In experiments on SeSn (Fm-3m), the volume is 27.27 Å³/atom (diffraction). We ran PBE on rock salt SeSn [Fm-3m] and found that its cell volume per atom is 27.7 Å^3/atom. In the lab, Sn (I41/amd) shows a volume of 27.06 Å³/atom (298 K, diffraction). When hcp Sn is calculated with r2SCAN, the cell volume per atom is 27.0 Å^3/atom. We ran PBE on Ge2PbSn [R3m] and found that its cell volume per atom is 31.5 Å^3/atom. Experimentally, NbSn2 (Fddd) has a volume of 22.12 Å³/atom (diffraction). We ran PET-MAD-S 1.6 (machine-learned potential) on NbSn2 [Fddd] and found that its cell volume per atom is 22.4 Å^3/atom. When unstrained CuI (F-43m) is measured, the volume is 27.74 Å³/atom (diffraction). When marshite (CuI) (-2% biaxial strain parallel to (111)) is calculated with RPBE+U, the cell volume per atom is 29.6 Å^3/atom. When C5Si4Sn [R3m] is calculated with GFN1-xTB (tight binding), the cell volume per atom is 11.7 Å^3/atom. When Pt2SSe3 [Pm] (Pm ordering, 33% unlike pairs) is calculated with rev-vdW-DF2, the cell volume per atom is 20.0 Å^3/atom. We ran PET-OMAD-S+D3(BJ) (machine-learned potential) on Cs2N2SeZn3 [P6/mmm] (pressure: 4.5 GPa) and found that its cell volume per atom is 24.2 Å^3/atom. We ran PBE on Al3As5Ga3N [Pmm2] and found that its cell volume per atom is 21.3 Å^3/atom. When CaF2HfO2 [R3m] is calculated with PET-OMAD-S (machine-learned potential), the cell volume per atom is 12.0 Å^3/atom. We ran r2SCAN on BGa2N4Sc [P3m1] and found that its cell volume per atom is 10.8 Å^3/atom. We ran PBEsol on AlCu4Ni2Pt [R-3m] (pressure: 3 GPa) and found that its cell volume per atom is 11.7 Å^3/atom. We ran SevenNet-0 (machine-learned potential) on K2NbSbO6 [Fm-3m] and found that its cell volume per atom is 13.2 Å^3/atom. We ran PBE+U on F8FeLi2Na3 [R-3m] and found that its cell volume per atom is 12.9 Å^3/atom. We ran r2SCAN on B2HgO6Sr2 [R-3m] and found that its cell volume per atom is 13.2 Å^3/atom. We ran MACE-MPA-0 (machine-learned potential) on HfSi8Ti3Zr4 [Pm] and found that its cell volume per atom is 16.5 Å^3/atom. We ran LDA on MoS8Ta2W [Cm] and found that its cell volume per atom is 17.4 Å^3/atom. We ran PBE on GeO6Ti2 [C222] and found that its cell volume per atom is 19.2 Å^3/atom. When Ti2CoNiGe2 [Pmn21] is calculated with PBE, the cell volume per atom is 14.0 Å^3/atom. Experiment gives unstrained BaTiO3 (R3m) a volume of 12.83 Å³/atom (diffraction). We ran rigid-ion Morse (force field) on rhombohedral BaTiO3 [R3m] (-3% uniaxial strain along [0001]) (remark: doubtful) and found that its cell volume per atom is 12.6 Å^3/atom. When Nb3O8Ru [Immm] is calculated with LDA, the cell volume per atom is 11.2 Å^3/atom. We ran PBEsol on HfS4Sn [P-4m2] and found that its cell volume per atom is 20.8 Å^3/atom. When ZnCdSn2O6 [Cm] is calculated with SevenNet-l3i5 (machine-learned potential), the cell volume per atom is 14.0 Å^3/atom. When CHfOSr [R3m] (-2.4% biaxial strain parallel to (0001)) is calculated with PBE, the cell volume per atom is 14.6 Å^3/atom.